orthorhombic WSe3 (Imma) was studied in DFT-PBE (remark: doubtful: it includes the strain energy of another functional's geometry), where its heat of formation equals -0.05 eV/atom.
Within SevenNet-0 (machine-learned potential), orthorhombic LiHS (Ama2) is found to have a V/N of 16.2 Å³ per atom. When it is measured, the volume is 15.90 Å³/atom (diffraction).
Within PET-MAD-S 1.6 (machine-learned potential), hexagonal KSr2AsCl2 (P-6m2) is found to have a heat of formation of -1.97 eV/atom.
orthorhombic Ag2O3 (Fdd2) was studied in DFT-PBE, where its V/N equals 13.2 Å³ per atom. Measurements on it find a volume of 12.36 Å³/atom (diffraction).
Within PBE+U, Na2La2V3O10 (I4/mmm) is found to have a maximum atom-resolved spin moment of 1.010 μ_B.
Within DFT (r2SCAN), trigonal EuMg2Bi2 (P-3m1) (+1.6% (0001) biaxial strain) is found to have a density of states within about 0.2 eV of the Fermi energy of 0.556 states/eV per atom, a near-EF spin polarization of 99.44 % and a maximum atom-resolved spin moment of 6.591 μ_B.
Within DFT-PBE, tetragonal LuSnAlC2 (P-4m2) is found to have a V/N of 17.7 Å³ per atom.
Within DFT (r2SCAN), hexagonal Ni6BSi2 (P-62m) is found to have a density of states within about 0.2 eV of the Fermi energy of 0.405 states/eV per atom.
PbSnS2 (Imma) was studied in DFT-PBEsol, where its V/N equals 24.7 Å³ per atom.
rhombohedral KRbSn2O3 (R-3m) (-0.8% (0001) biaxial strain) was studied in DFT-PBE, where its calculated energy band gap equals 0.87 eV.
Within hybrid DFT (HSE06), hexagonal Y2MoN2O2 (P-6m2) (at 2.5 GPa) is found to have a maximum atom-resolved spin moment of 0.826 μ_B.
Within DFT-PBEsol, hexagonal ZrS2 (P6_3/mmc) (remark: doubtful: it includes the strain energy of another functional's geometry) is found to have an energy relative to the Fm-3m phase of -48.16 meV/atom.
Within PET-OMat-S (machine-learned potential), tetragonal TaRuCo2 (P4/mmm) is found to have a lowest Γ-point phonon frequency excluding acoustic modes (imaginary reported as negative) of 134.3 1/cm.
rhombohedral Pb6ZnSe7 (R-3m) ([0001] axis strained uniaxially by +1.2%) was studied in DFT-PBEsol, where its V/N equals 26.9 Å³ per atom.
Within DFT-PBEsol, hexagonal LiRuN (P6_3mc) (+0.8% (0001) biaxial strain) is found to have a V/N of 12.5 Å³ per atom.
tetragonal Pb3ZrHf2O9 (P4/mmm) was studied in hybrid DFT (HSE06), where its calculated energy band gap equals 3.50 eV.
Within Stillinger-Weber (force field), HgZnSeTe (R3m) (-1.2% biaxial strain in the (0001) plane) is found to have a V/N of 27.8 Å³ per atom.
As (Pm-3m) was studied in DFT (LDA), where its compression modulus equals 88 GPa. In experiments on As (R-3m), the bulk modulus is 41.2 GPa (single crystal, single-crystal X-ray diffraction in helium at room temperature).
hexagonal YGa2 (P6/mmm) ([0001] axis strained uniaxially by -3%) was studied in DFT-PBEsol, where its V/N equals 19.9 Å³ per atom. Experiment gives unstrained YGa2 (P6/mmm) a volume of 21.10 Å³/atom (diffraction).
Within DFT-PBEsol, LuInGa2O6 (Cm) is found to have an electron band mass of 0.25 mₑ.
Within PBE+D3(BJ), I-AuBr (+1% (110) biaxial strain) is found to have a strain energy Es of 0.268 meV/atom and an average in-plane stress (tensile positive) of 0.154 GPa.
Within WC, orthorhombic W3C (Pnma) is found to have a density of states within about 0.4 eV of the Fermi energy of 0.444 states/eV per atom.
Within revPBE, tetragonal BaTiO3 (P4mm) (-1.5% biaxial strain in the (100) plane) is found to have an electron band mass of 0.61 mₑ. Measurements on BaTiO3 (P4mm) find an electron mass of 6.5 m_e (n-type).
cubic CrAl3 (Pm-3m) (cell parameters taken from CrIr3) was studied in DFT (r2SCAN) (remark: without LO-TO splitting), where its highest optical phonon frequency at Γ equals 402 1/cm.